1. WMoSi2 (space group P4mm, no. 99), tantalum substitutional on molybdenum (Ta_Mo), 1 of 8 replaced: DFT-LDA density of states within about 0.4 eV of the Fermi level 0.333 states/eV per atom
2. Ti2Mo6CN3 (space group C2, no. 5), neutral missing molybdenum atom (v_Mo) (next to 3 N), 36-atom supercell, elemental reference states: r2SCAN+SOC (remark: doubtful: it includes the strain energy of another functional's geometry) formation energy 2.57 eV
3. SnZnO2(010) slab (space group Pm, no. 6), d_slab = 15.3 Å: HSE electron affinity 2.85 eV
4. HfZrBi (space group I4mm), (100) surface, 11.2 Å film: HSE (remark: doubtful: it includes the strain energy of another functional's geometry) surface energy 1.62 J/m2
5. YCu2O4 (space group I41/a, no. 88): optPBE-vdW magnetic moment 0.13 μB/atom
6. Cu4Zn8Sn (space group C2/m, no. 12), mercury substitutional on zinc (Hg_Zn) (14-fold site), 1 of 16 replaced: optB86b-vdW density of states within about 0.4 eV of the Fermi level 0.293 states/eV per atom
7. Cd3InAlO6 (space group R3m, no. 160), neutral hydrogen interstitial (H_i), 33-atom supercell, elemental reference states: r²SCAN (remark: doubtful) formation energy -0.03 eV
8. Mn2Al3Si2 (space group Cm), (010) surface, 7.5 Å film: SevenNet-0 (machine-learned potential) surface energy 1.42 J/m2
9. Na3Ca3AlP4 (space group P63mc), Sb substituting for P (4-fold site), 1 in 16: DFT-LDA (remark: doubtful: it includes the strain energy of another functional's geometry) substitution energy 0.42 eV
10. CdGaSbSe (space group R3m, no. 160), tellurium substitutional on antimony (Te_Sb), 1 of 13 replaced: SOGGA11 (remark: doubtful) substitution energy -0.07 eV
11. Cs3RbC4O4 (space group Amm2, no. 38): GGA-PBEsol (remark: doubtful) hole mass (harmonic mean over directions) 2.696 m_e
12. CrRh5 (space group Cm, no. 8): r²SCAN computed band gap 0.00 eV
13. In5GaP6 (space group Cm): HSE computed widest gap near the Fermi level 1.429 eV, computed gap between filled and empty levels 1.429 eV
14. Cd2ZnSe3 (space group Cmc21): HSE computed smallest direct gap 1.733 eV [observed: Cd2ZnSe3 (alloy, P63mc): band gap 1.99 eV (295 K, photoluminescence)]
15. Ag3Cu2Al2(11-20) slab (space group R3m, no. 160), d_slab = 7.0 Å: r²SCAN density of states within about 0.2 eV of the Fermi level 0.269 states/eV per atom
16. hexagonal GaP, boron substitutional on gallium (B_Ga), 1 of 18 replaced: GGA-PBEsol substitution energy 1.02 eV